First-principles data

With PBE+U, we obtain for rhombohedral Li₄Fe₃NiO₈ (R-3m, rhombohedral) a lattice constant a of 5.914 angstrom and a cell parameter along the c axis of 14.63 angstrom.
With PBE, we obtain for InGa2N2As (I-4m2) a volume per atom of 17 Å³/atom.
With vdW-DF2, we obtain for ScAl3N4 (Cm) (-1% biaxial strain in the (100) plane) a me* of 1.10 m_e.
Calculations on orthorhombic indium(I) bromide (Cmcm, orthorhombic) with PBEsol yield a volume per atom of 30 Å³/atom. When InBr (Cmcm) is measured, the volume is 32.67 Å³/atom (diffraction).
With PBE, we obtain for Ba2TiRuO6 (Amm2) (remark: doubtful) a total magnetic moment per atom of 0.1 μB per atom.
With rev-vdW-DF2, we obtain for Mo2SSe3 (P3m1) (+3% biaxial strain in the (0001) plane) a volume per atom of 21 Å³/atom.
With WC, we obtain for α-cesium tin tribromide (-1% strain applied along the [110] axis) a reciprocal of the direction-averaged inverse hole effective mass of 0.059 m_e.
With PBEsol, we obtain for tetragonal NaCrN₂ (I-42d, tetragonal) a D(E) averaged from about 0.2 eV below to about 0.2 eV above EF of 0.525 states/eV per atom, a spin polarization near EF of 11.16 % and a maximum local spin moment of 0.698 μ_B.
Calculations on rhombohedral SrMgBr₄ (R-3m, rhombohedral) with PBE yield a reciprocal of the direction-averaged inverse hole effective mass of 1.203 m_e.
With LDA, we obtain for AlNbN2Br2 (Pm) (+1% biaxial strain in the (100) plane) a calculated smallest direct gap of 1.849 eV.
With PBE, we obtain for rhombohedral CdCuO₂ (R3m, rhombohedral) (uniaxially strained by +1% along [0001], zero transverse strain) a total magnetic moment per atom of 0.1 μB per atom.
With PBEsol, we obtain for rhombohedral ZrTaC₂ (R-3m, rhombohedral) (+2.4% strain applied along the [0001] axis) a D(E) averaged from about 0.2 eV below to about 0.2 eV above EF of 0.287 states/eV per atom, an average band velocity magnitude at EF of 7.253 10⁵ m/s, a strain energy per atom of 9.056 meV per atom and an axial stress under uniaxial loading (tensile positive) of 10.51 GPa.
With PW91, we obtain for orthorhombic TiCoCu₂ (Pmmm, orthorhombic) an average band velocity magnitude at EF of 3.168 10⁵ m/s, a spin polarization near EF of -21.26 % and a maximum local spin moment of 0.684 μ_B.
With PBEsol, we obtain for rhombohedral GaIn₂AlO₆ (R3, rhombohedral) a me* of 0.23 m_e.
Calculations on a sheet of WMoO6 with rVV10 (remark: doubtful) yield an ionization potential (IP) of 8.9 eV.
Calculations on MgZn4CdO6 (P3m1) (-0.8% biaxial strain in the (0001) plane) with PET-OMAD-S+D3(BJ) (machine-learned potential) yield a volume per atom of 12 Å³/atom.
Calculations on Pt3ZnO6 (Cmmm) with rSCAN yield a me* of 1.65 m_e.
With PET-OMat-S (machine-learned potential), we obtain for tetragonal WMoC (I-4m2, tetragonal) a volume per atom of 13 Å³/atom.
Calculations on Ag3Cu3Pb2 (Pmm2) with LDA yield a density ρ of 11.47 g/cm3, a mean nearest-neighbor separation of 2.663 angstrom, a lattice constant a of 4.383 angstrom, a cell length b of 5.766 angstrom, a cell parameter along the c axis of 5.318 angstrom and an average distance from the Pb site to its 12 nearest neighbors of 2.949 angstrom.
Calculations on trigonal AuCu₅Br₆ (P3m1, trigonal) with GFN1-xTB (tight binding) (remark: without LO-TO splitting) yield a highest-frequency Γ mode without LO–TO splitting of 194 cm^-1.
Calculations on orthorhombic aluminium titanate (Cmc2₁, orthorhombic) (+2% strain applied along the [010] axis) with rigid-ion Morse (force field) yield a volume per atom of 10 Å³/atom.
With LDA, we obtain for cubic MgMn₂Se₄ (Fd-3m, cubic) (magnetic ordering: ferromagnetic) a volume per atom of 20 Å³/atom.
Calculations on monoclinic TaNb₂VO₁₀ (Pm, monoclinic) (external pressure of 4 GPa) with PBEsol yield a maximum distance from O to its first-shell neighbors of 2.169 angstrom and a (V − V0)/V0 of -2.244 %.
With PBEsol, we obtain for Ni2HfTiO6 (R3) (+1.6% biaxial strain in the (0001) plane) a maximum local spin moment of 1.526 μ_B.